Simulation summary

crystal; symmetry; system; functional; remark; calculated smallest direct gap [eV]; measured
TaY3O7; Cmmm; -; HSE06@PBE; -; 5.300; -
rock-salt RbCl; Fm-3m; -; GLLB-SC; -; 9.761; band gap = 8.2 eV (rocksalt, 80 K, direct, Γ15(3/2)-Γ1 interband threshold, optical absorption)
cubic La2O3; -; (111) biaxial strain, ε = +2.4%; r²SCAN+D3(BJ); -; 4.008; La2O3 (C-form, Ia-3): optical gap = 5.6 eV (film, onset of strong absorption, UV absorption edge)
SnPbO3; Pm-3m; using the PbTiO3 cell parameters; r²SCANh; -; 4.153; unstrained SnPbO3 (Fd-3m): band gap = 2.8 eV (powder, UV-vis diffuse reflectance)
CaLi4B2O6; Pnnm; +3% biaxial strain in (100), no Poisson relaxation; HSE06@PBE; -; 6.153; -
In3ScN4; Cm; (001) biaxial strain, ε = +2.4%; r²SCAN; -; 0.991; -
BiKO2; R-3m; P = 7.5 GPa; PBE+D3; -; 1.667; -
27R-SiC; -; uniaxially strained by +2% along [1-100]; GFN1-xTB (tight binding); -; 3.077; unstrained SiC (cubic, F-43m): smallest direct gap = 6.0 eV (300 K)
AlGaAsSb; Pmm2; uniaxially strained by +2% along [100]; GGA-PBE; -; 0.207; -
CdZn2O3; Imm2; +1.5% biaxial strain in the (001) plane; optB86b-vdW; doubtful: the gap is so narrow that the bands may be crossed or inverted; 0.141; -
wurtzite AlAs; P63mc; (0001) biaxial strain, ε = +3%; GW (G0W0@PBE); -; 1.765; unstrained AlAs (zincblende, F-43m): smallest direct gap = 3.0 eV
Al6NP2As3; P3m1; -; GGA-PBEsol; -; 0.168; -